First-principles data

We ran r2SCAN+D3(BJ) on K2GaBC2 (space group C2/m) and found that its volume is 14.4 Å³/atom. When In3NPAs (space group P3m1) (at 4 GPa) is calculated with DFT (r2SCAN), the volume is 21.9 Å³/atom. When MgCd2O3 (space group P-3m1) is calculated with DFT (PBEsol), the volume is 11.8 Å³/atom. When SrBrI (space group C2/m) is calculated with rVV10, the volume is 40.9 Å³/atom. We ran DFT (LDA) on ordered Sr0.5Ca0.5Ag (space group Amm2) and found that its volume is 26.6 Å³/atom. When SrPtO3 (space group P6322) is calculated with rMS-RPBEl, the volume is 16.0 Å³/atom. We ran r2SCAN+D3(BJ) on Fr2RhF5 (space group P4/mmm) (biaxial ε_∥ = -2%, (001) plane) and found that its volume is 22.0 Å³/atom. We ran DFT (LDA) on GaPOSe2S (space group P1) and found that its volume is 21.2 Å³/atom. We ran DFT (r2SCAN) on ScNbMoGa (space group P4mm) (biaxial ε_∥ = -0.5%, (110) plane) and found that its volume is 17.5 Å³/atom. We ran DFT (r2SCAN) on BaCu2Se2 (space group P-3m1) and found that its volume is 22.7 Å³/atom. In experiments on BaCu2Se2 (Pnma), the volume is 21.78 Å³/atom (diffraction). When CuHg2GaSe4 (space group I-4) is calculated with PET-OMAD-S (machine-learned potential), the volume is 24.8 Å³/atom. We ran PET-OMAD-S (machine-learned potential) on MoAl (space group P63/mmc) and found that its volume is 15.1 Å³/atom. When ordered Ga0.75Al0.25N (space group P-43m) (-0.8% strain applied along the [001] axis) is calculated with MACE-MPA-0 (machine-learned potential), the volume is 11.4 Å³/atom. When Ra2LaMoO6 (space group Fm-3m) (biaxial ε_∥ = -0.5%, (001) plane) is calculated with hybrid DFT (HSE06), the volume is 16.1 Å³/atom. When LaYCN2O2 (space group P3m1) (under 20 GPa) is calculated with SevenNet-l3i5 (machine-learned potential), the volume is 13.5 Å³/atom. When TiWInC (space group P-6m2) is calculated with r2SCAN+SOC, the volume is 14.6 Å³/atom. When Ca4PBiBr2 (space group P2/m) is calculated with DFT (PBEsol), the volume is 29.0 Å³/atom. When ordered Ta0.5Nb0.5GeSi (space group C2/m) is calculated with r2SCAN+SOC, the volume is 15.4 Å³/atom. We ran PET-OMAD-S+D3(BJ) (machine-learned potential) on YAgHfS4 (space group Imma) and found that its volume is 21.8 Å³/atom. We ran PET-OMat-S (machine-learned potential) on ThSi2-type yttrium disilicide (space group I41/amd) (biaxial ε_∥ = +1.5%, (110) plane) and found that its volume is 19.7 Å³/atom. Experiment gives unstrained YSi2 (P6/mmm) a volume of 17.71 Å³/atom (diffraction). When LiBa2NTe (space group P4/mmm) is calculated with DFT (r2SCAN), the volume is 27.7 Å³/atom. We ran MACE-MPA-0 (machine-learned potential) on Fe2Pt2Al (space group C2/m) and found that its volume is 14.0 Å³/atom. When LaCuPdAu (space group Pmmm) is calculated with vdW-DF3-opt1, the volume is 19.4 Å³/atom. We ran HISS+SOC on TlK4CuO2S (space group P4/mmm) and found that its volume is 26.7 Å³/atom.